Simulation summary

- MgTi2Ta (Cmmm), keeping the MgSc2Ta lattice: r2SCAN+SOC mean density of states in a window of roughly ±0.2 eV centred on EF 0.850 states/eV per atom, mean Fermi velocity ⟨vF⟩ 2.329 10⁵ m/s
- BaSrLaTaO6 (Cm): PBEsol conduction-band effective mass 0.88 m_e
- silicon ditelluride (Ibam), biaxially strained by +0.75% in the (001) plane: LDA (remark: without LO-TO splitting) highest Γ-point phonon frequency 399 cm-1
- anatase titanium dioxide: PBEsol (remark: without LO-TO splitting) highest Γ-point phonon frequency 618 cm-1; vs experimental value: highest zone-centre phonon = 639 cm⁻¹ (anatase, powder, Raman)